Computed values

barium niobium oxide (Ba₂Nb₂O₇) (No. 12) (at 4 GPa) was studied in r2SCAN meta-GGA, where its unit-cell parameter a equals 8.128 Å, its lattice parameter b equals 8.260 Å, its lattice parameter c equals 5.542 Å, its crystal density equals 5.133 g/cc, its average nearest-neighbour interatomic distance equals 1.973 Å and its shortest O–neighbor distance in the first coordination shell equals 1.819 Å. Fr₅CuO₂Te (No. 123) (-3% biaxial strain in the (110) plane) was studied in HSE06 hybrid DFT, where its unit-cell parameter a equals 6.115 Å, its lattice parameter c equals 9.428 Å, its crystal density equals 6.316 g/cc, its average nearest-neighbour interatomic distance equals 2.733 Å, its shortest Cu–neighbor distance in the first coordination shell equals 1.789 Å and its largest Cu–ligand distance in the first coordination shell equals 1.789 Å. Within r2SCAN meta-GGA, magnesium cadmium mercury telluride (MgCdHg₄Te₆) (No. 156) (+0.5% biaxial strain in the (0001) plane) is found to have a unit-cell parameter a of 4.663 Å, a lattice parameter c of 22.55 Å, a crystal density of 6.666 g/cc, an average nearest-neighbour interatomic distance of 2.838 Å, a shortest Te–neighbor distance in the first coordination shell of 2.808 Å and a largest Te–ligand distance in the first coordination shell of 2.866 Å. intermetallic HfIrCu (No. 63) (-2.25% biaxial strain in the (010) plane) was studied in r2SCAN meta-GGA, where its unit-cell parameter a equals 4.097 Å, its lattice parameter b equals 9.345 Å, its lattice parameter c equals 4.943 Å, its crystal density equals 15.24 g/cc, its average nearest-neighbour interatomic distance equals 2.575 Å and its shortest Hf–neighbor distance in the first coordination shell equals 2.685 Å. intermetallic ScIn (No. 123) was studied in r2SCAN meta-GGA, where its unit-cell parameter a equals 3.240 Å, its lattice parameter c equals 4.247 Å, its crystal density equals 5.952 g/cc, its average nearest-neighbour interatomic distance equals 3.124 Å and its mean nearest-neighbour (NN) distance of scandium for a coordination number of 12 equals 3.162 Å. chromium fluoride (CrF₆) (No. 148) (at 4 GPa) was studied in r2SCAN+rVV10, where its unit-cell parameter a equals 4.525 Å, its crystal density equals 3.741 g/cc, its average nearest-neighbour interatomic distance equals 1.722 Å, its shortest Cr–neighbor distance in the first coordination shell equals 1.722 Å and its largest Cr–ligand distance in the first coordination shell equals 1.722 Å. CN (No. 58) (+0.5% uniaxial strain along [010]) was studied in HSE06 hybrid DFT, where its unit-cell parameter a equals 3.906 Å, its lattice parameter b equals 5.289 Å, its lattice parameter c equals 2.356 Å, its crystal density equals 3.550 g/cc, its average nearest-neighbour interatomic distance equals 1.423 Å and its shortest C–neighbor distance in the first coordination shell equals 1.423 Å. Experimentally, CN (Pnnm) has a = 3.935 Å (single crystal, synchrotron single-crystal XRD, on the paper's own axes). AuGeAs₂ (No. 12) (+0.75% biaxial strain in the (010) plane) was studied in DFT (PBEsol), where its unit-cell parameter a equals 11.29 Å, its lattice parameter b equals 3.663 Å, its lattice parameter c equals 4.030 Å, its crystal density equals 8.851 g/cc, its average nearest-neighbour interatomic distance equals 2.558 Å and its shortest Ge–neighbor distance in the first coordination shell equals 2.723 Å.